Computed values

Formula, Symmetry, System, Functional, Remark, Result, experiment
SnGeSi3, R3m, -, r2SCAN, -, lattice parameter a 4.039 Å; cell length c 49.62 Å; crystal density 3.916 g cm⁻³; average nearest-neighbour interatomic distance 2.434 Å, -
orthorhombic Hg2ZnSTe2, "Imm2, no. 44", -, RPBE+D3, doubtful: it includes the strain energy of another functional's geometry, E_form -0.17 eV atom⁻¹, -
orthorhombic AgAl, "Pmmn, no. 59", (010) in-plane biaxial strain of -1.2%, PBEsol, -, total density of states (TDOS) at EF 0.234 states/eV per atom, -
SnSi3O8, P2/m, -, PBE, -, electron band mass 0.44 m0, -
rhombohedral Hf2Cr3CN4, "R-3m, no. 166", -, LDA, doubtful: it includes the strain energy of another functional's geometry, E_form -1.14 eV atom⁻¹, -
orthorhombic CdSn3O4, "Pmm2, no. 25", -, PBEsol, doubtful: it includes the strain energy of another functional's geometry, E_form -1.21 eV atom⁻¹, -
Hf4WSi5, R-3m, at 9 GPa, LDA, -, electronic density of states near the Fermi level (within about 0.2 eV) 0.321 states/eV per atom, -
rhombohedral Ga3AlO6, "R3, no. 146", -, HSE06@PBE, -, computed VBM–CBM gap 5.19 eV, "Al0.5Ga1.5O3 (alloy, monoclinic beta, C2/m): band gap 5.15 eV (film, XPS energy loss onset)"
cubic strontium titanate, -, -, RPBE, -, hole effective mass mh* harmonically averaged over directions 1.230 m0, -
rock-salt silicon carbide, -, -, PBEsol, -, volume 8.2 Å3/atom, "SiC (51-layer polytype, R3m): volume 10.34 Å³/atom (diffraction)"
SnSi3C4, P-43m, +0.8% uniaxial strain along [111], PBE, -, volume 11.9 Å3/atom, -
orthorhombic PdNiSi2, "Pmn21, no. 31", under uniaxial strain of +1% in the [001] direction, PBEsol, -, "energy relative to the unstrained structure 0.480 meV per atom; uniaxial stress (+ tensile, − compressive) 1.269 GPa", -